Computed values

cubic BN by PBEsol on HSE06 bands+SOC -> isotropically averaged electron mobility μe at 300 K 1154 cm²/(V s), hole mobility at 300 K averaged over x, y and z 345.6 cm²/(V s); vs lab value: electron mobility 200 cm²/(V s) (zincblende, n-type, highest achieved, donor density 6e16 cm-3), hole mobility 500 cm²/(V s) (cubic, 5e+18 carriers per cm³, Hall mobility, p-type)
hexagonal SrZn₅ (#191) by rev-vdW-DF2 -> volume 18.7 Å³ per atom; vs lab value: SrZn5 (Pnma): volume 19.59 Å³/atom (diffraction)